First-principles data

Formula & Symmetry & Case & Functional & Volume per atom [Å^3/atom] & experimental value \\
\hline
Fe-Co-Pd compound Fe2CoPd5 & P4/mmm, tetragonal & biaxially strained by -1.5% in the (100) plane & PET-OMat-S (machine-learned potential) & 13.8 & - \\
SnAl2 & P-3m1 & - & PBE+D3(BJ) & 19.9 & - \\
Co-Pd compound CoPd & C2/m, monoclinic & - & PET-OMat-S (machine-learned potential) & 13.3 & - \\
As & Cmce & at 2 GPa & LDA & 20.1 & As (Cmce) at ambient pressure: volume 22.13 Å³/atom (diffraction) \\
Ag2PdH4 & I4/mmm & - & r2SCAN & 10.7 & - \\
scandium aluminum nitride (Sc3Al2N5) & R-3m, rhombohedral & - & PBEsol & 10.0 & - \\
tin monosulfide & P-6m2, hexagonal & - & PBEsol & 23.2 & SnS (Pnma): volume 24.54 Å³/atom (diffraction) \\
rock-salt lanthanum monosulfide & Fm-3m, cubic & - & SCAN & 25.3 & volume 25.08 Å³/atom (diffraction) \\